Calculated properties

formula & space group & case & method & result & experimental value \\
\hline
YSeH & P-6m2 & +2.4% uniaxial strain along [11-20] & PBEsol & length of lattice vector c 3.837 Å; density ρ 5.763 g/cm^3; average nearest-neighbor distance 2.421 Å; shortest center-to-vertex distance in the Se coordination polyhedron 2.890 Å; largest Se–ligand distance in the first coordination shell 2.944 Å; average strain perpendicular to the loading direction -0.462 % & unstrained YSeH (P-6m2): c = 3.888 Å \\
BaAu2 & P6/mmm, #191 & -1% biaxial strain in the (10-10) plane & PBEsol & length of lattice vector c 4.087 Å; density ρ 10.92 g/cm^3; average nearest-neighbor distance 2.977 Å; shortest center-to-vertex distance in the Au coordination polyhedron 2.758 Å; largest Au–ligand distance in the first coordination shell 2.761 Å; strain perpendicular to the (10-10) plane 1.075 % & unstrained BaAu2 (P6/mmm): a = 4.804, c = 4.119 Å \\